Crystal, Symmetry, System, Theory, Remark, Result, measured
Ba₃SSe₂, #71, -, PBEsol+D3, -, calculated band gap 2.1 eV, -
Ti4TaIr3, I4/mmm, -, OFR2, -, density of states within about 0.2 eV of the Fermi level 0.451 states/eV per atom, -
Li₂LaAlO₄, #121, -, optB88-vdW, -, electron effective mass 1.09 electron masses, -
LuScAl4S8, C2/m, -, DFT (PBEsol), -, lowest optical phonon at the zone centre (negative if imaginary) 82.20 cm⁻¹, -
Nb2VRh, P4/mmm, +4.5% biaxial strain in the (001) plane, DFT (PBEsol), -, volume 16 Å³ per atom, -
NbVCu2Ge4, P4mm, -, hybrid DFT (HSE06), doubtful: it includes the strain energy of another functional's geometry, formation energy -0.2 eV per atom, -
Sc₄BiAs₂Te, #65, -, DFT (r2SCAN), -, density of states within about 0.4 eV of the Fermi level 0.320 states/eV per atom; highest zone-centre vibration of the computed cell 273.3 cm⁻¹; energy of mixing from Sc4Bi3Te and Sc4As3Te in the Cmmm structure 88.70 meV/atom, -
L12 Pt3Ag, Pm-3m, -1.6% uniaxial strain along [001], hybrid DFT (HSE06), -, lowest optical phonon at the zone centre (negative if imaginary) 120.5 cm⁻¹, -
zirconium disulphide, #227, -, DFT (PBEsol), -, bulk modulus 42 GPa, "ZrS2 (P-3m1): bulk modulus 32.7 GPa (powder, synchrotron XRD without pressure medium)"
Zn₂SSe, #156, +1.5% strain applied along the [0001] axis, PBE0, -, calculated band gap 3.2 eV, -
Mg2Zn2S3Te, R3m, -, DFT (PBEsol), -, shear modulus (Hill average) 17.39 GPa; Young's modulus (Hill average) 47.36 GPa; elastic constant C11 90.28 GPa; elastic constant C12 40.25 GPa; elastic constant C13 35.84 GPa, -
Mg₂Sn₂P₃Sb, #5, -, DFT (PBEsol), -, hole mass (harmonic mean over directions) 0.191 m_e; shear modulus (Hill average) 22.65 GPa; Young's modulus (Hill average) 59.47 GPa; highest zone-centre vibration of the computed cell 349.6 cm⁻¹; Poisson's ratio (Hill average) 0.313; longitudinal speed of sound in a polycrystal 4.635 km/s, -
Pt₃Au₆Zn₂Hg, #35, -, DFT (LDA), -, density of states within about 0.4 eV of the Fermi level 0.315 states/eV per atom, -
tetragonal tungstia, #129, -, DFT (PBEsol), without LO-TO splitting, highest zone-center phonon 1033 cm⁻¹, -
Mg₂ScPd₂, #12, -, hybrid DFT (HSE06), -, volume 18 Å³ per atom, -
W3Ta2Mo7, Immm, -, DFT (PBEsol), -, longitudinal speed of sound in a polycrystal 5.729 km/s; transverse speed of sound in a polycrystal 3.083 km/s; elastic Debye temperature 409.0 K, -
In₆PAs₃Sb₂, #115, -, PET-OMat-S (machine-learned potential), -, shear modulus (Hill average) 22.43 GPa; Young's modulus (Hill average) 57.57 GPa; elastic constant C11 79.66 GPa; elastic constant C12 18.55 GPa; elastic constant C13 34.57 GPa; elastic constant C33 63.49 GPa, -
CaMg, Pm-3m, -, PET-OMat-S (machine-learned potential), without LO-TO splitting, highest zone-center phonon 198 cm⁻¹, -
Zr₃SnO₈, #121, -, DFT (r2SCAN), -, volume 11 Å³ per atom, -
Sr₄S₃Se, #221, -, DFT (r2SCAN), -, hole mass (harmonic mean over directions) 0.531 m_e, -
NaTlS₃, #8, -, PET-MAD-S 1.6 (machine-learned potential), -, volume 26 Å³ per atom, -
Tl6WO12, R-3, -, DFT (PBEsol), -, lowest optical phonon at the zone centre (negative if imaginary) -27.22 cm⁻¹, -
InAl₂NAs₂, #156, -, DFT (r2SCAN), -, volume 20 Å³ per atom, -
Zn₂HfO₄, #12, (010) in-plane biaxial strain of +1%, DFT (r2SCAN), -, lowest optical phonon at the zone centre (negative if imaginary) 85.56 cm⁻¹, -
NaAu₂Cl₃, #139, -, hybrid DFT (HSE06), doubtful: it relaxed to a cell whose proportions differ from the given one's by over 8%, electron effective mass 0.45 electron masses, -
LaAgMgIn₄, #123, -, DFT (PBEsol), -, elastic constant C33 116.4 GPa; elastic constant C44 31.92 GPa; highest zone-centre vibration of the computed cell 201.1 cm⁻¹; energy of mixing from LaAgIn5 and LaAgMg5 in the P4/mmm structure -42.27 meV/atom; Poisson's ratio (Hill average) 0.271; longitudinal speed of sound in a polycrystal 3.797 km/s, -
YAgSeS, P3m1, -0.5% biaxial strain in the (0001) plane, hybrid DFT (HSE06), -, calculated smallest direct gap 2.675 eV, -
ZrAlGa2, P4/mmm, on the lattice of ZrZnGa2, hybrid DFT (HSE06), -, lowest optical phonon at the zone centre (negative if imaginary) 127.7 cm⁻¹, -
In₂GaAlSb₃P, #8, -, hybrid DFT (HSE06), -, formation energy -0.3 eV per atom, -
YCuSTe, #166, -, DFT (r2SCAN), -, volume 24 Å³ per atom, -
ZrSiC₂, #156, 5 GPa, SOGGA11, without LO-TO splitting, highest zone-center phonon 802 cm⁻¹, -
Ba3HfZr2O9, P-3m1, -, evGW0@r2SCAN, -, calculated band gap 5.1 eV, -